r2SCAN+rVV10 run on Na2ZnSe2 in Ibam finished: volume = 23.1 A^3/atom
DFT-r2SCAN run on AcBi12Sc11O36 in P1 finished: volume = 14.0 A^3/atom
DFT-PBEsol run on Hf7Al3B20 in P6/mmm finished: volume = 9.4 A^3/atom
DFT-r2SCAN run on Ag2VO4 in R-3m, no spin finished: volume = 12.8 A^3/atom
DFT-r2SCAN run on Zr28WAl13C14 in P-6 finished: volume = 17.3 A^3/atom
r2SCAN+rVV10 run on Sc7Zr2N6 in P-31m finished: volume = 14.2 A^3/atom
DFT-HSE06 run on Cu4Ti3O8 in R-3m finished: volume = 11.8 A^3/atom
DFT-HSE06 run on K2PdS in Cmme finished: volume = 29.2 A^3/atom
DFT-r2SCAN run on LiInSiO4 in Pnma finished: volume = 11.0 A^3/atom [expt.: volume 11.02 Å³/atom (293 K, diffraction)]
DFT-r2SCAN run on ScAlB4 in P6/mmm finished: volume = 9.2 A^3/atom
DFT-r2SCAN run on Bi3Ge3O11 in Pn-3 finished: volume = 11.2 A^3/atom
r2SCAN+rVV10 run on SnNbS2 in R-3m finished: volume = 21.0 A^3/atom [expt.: SnNbS2 (P63/mmc): volume 20.78 Å³/atom (diffraction)]
DFT-r2SCAN run on Cu3Fe3Ga2Te8 in P-4 finished: volume = 27.2 A^3/atom
DFT-r2SCAN run on LiNbO2 in P63/mmc finished: volume = 9.5 A^3/atom [expt.: volume 9.66 Å³/atom (diffraction)]
DFT-r2SCAN run on TiAl2Si in P42/mmc finished: volume = 14.6 A^3/atom
DFT-r2SCAN run on La4Cu2O5Se2 in P-4m2 finished: volume = 18.3 A^3/atom